Cu5CoO4 [Aea2] by PBE+U → volume per atom 12.5 A^3/atom
α-cristobalite SiO2 [P41212] by MACE-MPA-0 (machine-learned potential) → volume per atom 15.5 A^3/atom [experimental value: volume 14.36 Å³/atom (301 K, diffraction)]
monoclinic ordered Ge0.75Si0.25O2 [P2/m], under uniaxial strain of -1.6% in the [001] direction by PBE → volume per atom 9.2 A^3/atom
rhombohedral Li2TaPO6 [R-3] by PET-OMat-S (machine-learned potential) → volume per atom 9.1 A^3/atom
trigonal YbMn2SbBi [P3m1], under uniaxial strain of -0.8% in the [0001] direction by MACE-MPA-0 (machine-learned potential) → volume per atom 26.2 A^3/atom
cubic strontium disilicide by PET-OMat-S (machine-learned potential) → volume per atom 23.5 A^3/atom [experimental value: volume 23.26 Å³/atom (diffraction)]
tetragonal titanium yttrium aluminum oxide TiYAl2O6 [I-42m] by SevenNet-l3i5 (machine-learned potential) → volume per atom 9.8 A^3/atom
cubic perovskite CsCdBr3 [Pm-3m] by MS2 → volume per atom 34.1 A^3/atom [experimental value: volume 30.28 Å³/atom (diffraction)]
trigonal ordered Hf0.25Zr0.75N [P-3m1], P-3m1 configuration, 12% heteroatomic pairs by PET-OMat-S (machine-learned potential) → volume per atom 12.0 A^3/atom
trigonal W3MoS2Se6 [P3m1], biaxially strained by +1.6% in the (0001) plane by GFN1-xTB (tight binding) → volume per atom 19.0 A^3/atom
hexagonal cadmium monosulfide, biaxially strained by +1.6% in the (0001) plane by PBE → volume per atom 26.6 A^3/atom [experimental value: unstrained CdS (P63mc): volume 25.12 Å³/atom (diffraction)]
trigonal Te [P3121], at 2 GPa by PBE+D3 → volume per atom 31.7 A^3/atom [experimental value: Te (P3121) at ambient pressure: volume 34.00 Å³/atom (diffraction)]
tetragonal magnesium copper sulfide MgCu4S5 [I-4] by PBEsol → volume per atom 17.9 A^3/atom
tetragonal CoCu2 intermetallic [I4/mmm] by MEAM (force field) → volume per atom 11.7 A^3/atom
monoclinic scandium yttrium nitride ScYN2 [C2/m] by LDA → volume per atom 12.4 A^3/atom
hexagonal indium mononitride, biaxially strained by +2% in the (10-10) plane by GFN1-xTB (tight binding) → volume per atom 17.8 A^3/atom [experimental value: unstrained InN (P63mc): volume 15.39 Å³/atom (diffraction)]
tetragonal ordered Mg0.25Zn0.75O [P-4m2] by PBEsol → volume per atom 11.8 A^3/atom
double perovskite Ba2ScTaO6 [Fm-3m] by LAK → volume per atom 14.4 A^3/atom
tetragonal Fe2Pt3Pd3 intermetallic [P4mm] by EAM (force field) → volume per atom 13.9 A^3/atom
rhombohedral ordered In0.4Ga0.6N [R3m] by r2SCAN → volume per atom 13.1 A^3/atom
orthorhombic SiTeO4 [Cmmm], under 5 GPa pressure by PBE → volume per atom 11.0 A^3/atom
beta-divanadium nitride, under uniaxial strain of -0.5% in the [11-20] direction by PET-OMAD-S (machine-learned potential) → volume per atom 10.1 A^3/atom
monoclinic Zn2SnGeO6 [C2/m], under uniaxial strain of +1% in the [001] direction by r2SCAN → volume per atom 11.5 A^3/atom
In2CuSn [Fm-3m] by PBE → volume per atom 24.0 A^3/atom
tetragonal barium zirconium niobium oxide Ba2ZrNbO6 [P4/mmm] by PET-OMAD-S (machine-learned potential) → volume per atom 14.1 A^3/atom
hexagonal tantalum(III) nitride [P6_3/mmc], biaxially strained by -4.5% in the (0001) plane by optB88-vdW → volume per atom 10.0 A^3/atom [experimental value: unstrained TaN (P63/mmc): volume 9.89 Å³/atom (diffraction)]
orthorhombic lithium nickel germanide LiNiGe [Pnma] by PBE → volume per atom 14.2 A^3/atom
tetragonal cesium strontium arsenide Cs5Sr2As3 [I4/mmm], biaxially strained by +0.75% in the (100) plane by WC → volume per atom 39.5 A^3/atom
hexagonal MoSeTe [P-6m2], biaxially strained by +2.4% in the (0001) plane by rev-vdW-DF2 → volume per atom 23.6 A^3/atom
triclinic YTaBr7Cl [P1] by optB88-vdW → volume per atom 31.5 A^3/atom
Ga2Al3BN6 [Cm] by PET-MAD-S 1.6 (machine-learned potential) → volume per atom 9.9 A^3/atom
monoclinic titanium palladium nickel silicide Ti3Pd4NiSi8 [Pm], under uniaxial strain of -1.5% in the [100] direction by PET-OMat-S (machine-learned potential) → volume per atom 14.6 A^3/atom